First-principles data

PbCdSSe (space group No. 156) / PBE / volume 25 Å^3/atom
fergusonite YNbO4 (space group No. 15) / PBE (remark: doubtful: it includes the strain energy of another functional's geometry) / ΔEf -3.2 eV atom⁻¹
SrFe2Ge2 (space group Pmmn) / PBE / ΔEf -0.1 eV atom⁻¹
ScGaAlN3 (space group No. 65) / PBE / volume 10 Å^3/atom
InGa3Sb4 (space group No. 215) / mBJ / calculated minimum direct band gap 0.300 eV [experiment: Ga0.75In0.25Sb (alloy, F-43m): band gap 0.5 eV (polycrystal, 300 K, electrical and optical)]
Pb2ZrTiO6 (space group P4/mmm) / PBEsol (remark: doubtful: the differences between the cells may be largely numerical noise or rounding) / electron band mass 0.74 m_e
Ge5Si (space group No. 44), uniaxial strain ε = -2% along [100] / LDA (remark: without LO-TO splitting) / highest phonon wavenumber at q = 0 (without LO–TO splitting) 402 1/cm
CoCu (space group P4/nmm) / EAM (force field) / incompressibility 136 GPa
In2GaAlAs4 (space group No. 25), in the unit cell of In2GaAlSb4 / r²SCAN0 / calculated band gap Eg 0.7 eV
In3GaAs4 (space group P3m1) / PBEsol / lattice parameter a 4.219 Å / cell length c 13.91 Å / ρ 5.526 g/cm³ / mean nearest-neighbour distance 2.565 Å
NiO (space group No. 131), uniaxial strain ε = -2% along [100] / PBE / E_strained − E_unstrained 2.791 meV per atom / axial stress under uniaxial loading (tensile positive) -4.449 GPa
YMnCo (space group No. 74), (001) plane strained biaxially by +2% / PBEsol / distance from Co to its farthest first-shell neighbor 3.034 Å / strain perpendicular to the (001) plane -2.017 %
TiPtSe4 (space group No. 164), (0001) plane strained biaxially by +1% / GFN1-xTB (tight binding) (remark: doubtful: it relaxed to a cell whose proportions differ from the given one's by over 8%) / volume 19 Å^3/atom
MnCoW2O8 (space group P2), -1.5% uniaxial strain along [001] / PBEsol / maximum local spin moment 4.100 μB / E_strained − E_unstrained 1.709 meV per atom / axial stress under uniaxial loading (tensile positive) -3.170 GPa
Mg2ZnO3 (space group No. 156), -2.4% equibiaxial strain in (0001), other strain components zero / HSE06@PBE / calculated minimum direct band gap 3.973 eV
Sr2FeB2O6 (space group No. 14) / PBE+U / ΔEf -2.9 eV atom⁻¹
GeSi2O6 (space group No. 5), uniaxial strain ε = +2.4% along [001] / PET-OMAD-S (machine-learned potential) / E_strained − E_unstrained 2.098 meV per atom / axial stress under uniaxial loading (tensile positive) 2.109 GPa
PdIr3GeSi (space group Pmma) / PBE / mean density of states in a window of roughly ±0.4 eV centred on EF 0.566 states/eV per atom
ZnGeN2 (space group P3m1), +0.8% uniaxial strain along [11-20] / LDA / volume 11 Å^3/atom [experiment: unstrained ZnGeN2 (Pna21): volume 11.40 Å³/atom (diffraction)]
Pb3ZrTi2O9 (space group No. 99), (001) plane strained biaxially by +2% / PBEsol / lattice parameter a 4.032 Å / cell length c 12.23 Å / ρ 7.957 g/cm³ / mean nearest-neighbour distance 2.062 Å / shortest bond length from Ti to its first coordination sphere 1.775 Å / distance from Ti to its farthest first-shell neighbor 2.027 Å
SnHgS2 (space group No. 115) / PET-OMat-S (machine-learned potential) / volume 31 Å^3/atom
2H-CuAlO2 (space group P63/mmc) / PBEsol / volume 10 Å^3/atom [experiment: volume 9.99 Å³/atom (diffraction)]
Ta2CN (space group P3m1) / PBEsol / calculated band gap Eg 0.0 eV
Mg2SiGeO6 (space group R3) / MACE-MPA-0 (machine-learned potential) / minimum optical phonon frequency ω_min at the Γ point (imaginary modes negative) 227.9 1/cm